Formula, Symmetry, Case, Method, Remark, Result, expt.
tetragonal HfO6Pb2Zr, I4mm, -, PET-OMat-S (machine-learned potential), -, volume 14.7 Å³/atom, -
Fe4Ir2PtNi, C2/m, -, LAK, -, density of states within about 0.2 eV of the Fermi level 0.826 states/eV per atom; spin polarisation near the Fermi level -47.12 %; largest spin moment on one atom 3.224 μB, -
hexagonal GaInO7Zn4, P6_3/mmc, +2.4% (0001) biaxial strain, DFT (PBE), -, strain normal to the (0001) plane -2.039 %, -
orthorhombic NbPS10Ta2, Pmm2, at p = 1 GPa, DFT-LDA, doubtful: the cell's symmetry or starting geometry may have kept it from a lower structure, density of states within about 0.4 eV of the Fermi level 0.422 states/eV per atom, -
tetragonal HfO8TiZr2, P-4m2, -, DFT (PBEsol), -, formation energy -3.41 eV/atom, -
AuCuBr2, P3m1, on the lattice of AuCuCl2, WC, doubtful: the gap is so narrow that the bands may be crossed or inverted, theoretical smallest direct gap 0.139 eV, -
hexagonal CoCu5Ni4, P-6m2, -, rev-vdW-DF2, doubtful, volume 11.1 Å³/atom, -
monoclinic OPb4SSeTe, Pm, -, rVV10, -, mean distance from the Pb site to its first shell of neighbours 2.810 Å, -
CuAu-ordered AsGa2P, -, +0.5% (001) biaxial strain, r²SCAN+rVV10, -, volume 21.4 Å³/atom, -
tetragonal CuNaO, I4/mmm, -2.4% (001) biaxial strain, DFT (PBE), -, theoretical smallest direct gap 1.461 eV, -
tetragonal LaO8Si2Ta, I-4, -, MACE-MPA-0 (machine-learned potential), -, shear modulus (Hill average) 41.33 GPa; Young's modulus (Hill average) 115.1 GPa; elastic constant C11 309.0 GPa; elastic constant C12 195.2 GPa; elastic constant C13 120.9 GPa; elastic constant C33 199.5 GPa, -
monoclinic Ge3N8Si3, Pm, +2.25% (010) biaxial strain, DFT (PBEsol), -, "mean in-plane stress, positive in tension 10.14 GPa", -
Cl6FeSc, -, "2D sheet, +1% in-plane biaxial strain", HSE06 hybrid DFT, -, electron affinity 5.62 eV, -
cubic Ag2Sr, Fd-3m, in the NaAg2 lattice, vdW-DF-cx, -, density of states within about 0.2 eV of the Fermi level 0.668 states/eV per atom, -
orthorhombic LaNaO6Zr2, Imm2, "(001) plane strained biaxially by +3.6%, remaining dimensions unchanged", DFT-LDA, -, theoretical smallest direct gap 3.662 eV, -
trigonal BiGeSb3Te7, P3m1, -4.5% (11-20) biaxial strain, DFT-LDA, -, "energy relative to the unstrained cell 42.46 meV/atom; mean in-plane stress, positive in tension -5.307 GPa", -
ZrN, P63/mmc, +0.5% uniaxial strain along [0001], r2SCAN meta-GGA, -, "density of states within about 0.2 eV of the Fermi level 0.324 states/eV per atom; mean Fermi velocity 4.910 10⁵ m/s; energy relative to the unstrained cell 0.465 meV/atom; uniaxial stress, positive in tension 2.396 GPa", -
tetragonal MoNbRu2, I4/mmm, [001]–[110] shear strain: +5.4%, DFT (PBE), -, theoretical band gap 0.00 eV, -
rhombohedral BGa3Sb4, R3m, -, MACE-MPA-0 (machine-learned potential), -, formation energy 0.09 eV/atom, -
ZnFeO2, P4/mmm, -, PET-OMat-S (machine-learned potential), -, volume 11.3 Å³/atom, -
marcasite-type FeSe2, Pnnm, -, B3LYP, -, theoretical band gap 1.94 eV, band gap = 0.9 eV
trigonal Au2Co7Sn3, P3m1, -, PET-OMat-S (machine-learned potential), -, elastic constant C11 205.1 GPa; elastic constant C12 113.5 GPa; elastic constant C13 102.6 GPa; elastic constant C33 120.6 GPa; elastic constant C44 24.97 GPa, -
monoclinic S2Se6VZr3, Pm, -, PBE+D3(BJ), -, density of states within about 0.4 eV of the Fermi level 0.359 states/eV per atom; spin polarisation near the Fermi level 59.27 %; largest spin moment on one atom 1.234 μB, -
Mg5CuO6, C2/m, -, DFT (PBE), -, formation energy -2.32 eV/atom, -
hexagonal CuNSr, P6_3/mmc, -, r2SCAN meta-GGA, -, volume 15.1 Å³/atom, CuNSr (Pnma): volume = 17.92 Å³/atom (diffraction)
orthorhombic FeNi2Pt, Pmmm, -, r²SCAN+rVV10, doubtful: it includes the strain energy of another functional's geometry, formation energy -0.14 eV/atom, -
InN, -, -, LAK, without LO-TO splitting, highest zone-center phonon 565 cm-1, "InN (F-43m): highest zone-centre phonon = 457 cm⁻¹ (film, Raman scattering)"
GaAlSb2, R3m, -, GLLB-SC, -, theoretical band gap 0.89 eV, -
wurtzite CSi, -, uniaxially strained by -1.5% along [11-20], PBE0@PBE, -, theoretical smallest direct gap 5.772 eV, "unstrained CSi (cubic, F-43m): smallest direct gap = 6.0 eV (300 K)"
rhombohedral Si3Sn, R-3m, -, SevenNet-0 (machine-learned potential), -, volume 23.4 Å³/atom, -
hexagonal HfLa2N2Se2, P-6m2, -, r2SCAN meta-GGA, -, density 7.143 g/cm³; mean distance to the nearest neighbour 2.525 Å; lattice constant a 3.716 Å; lattice constant c 12.49 Å; mean distance from the Se site to its 4 nearest neighbours 2.861 Å, -
Co3Pd2Si10, C2/m, -, MACE-MPA-0 (machine-learned potential), without LO-TO splitting, highest zone-center phonon 362 cm-1, -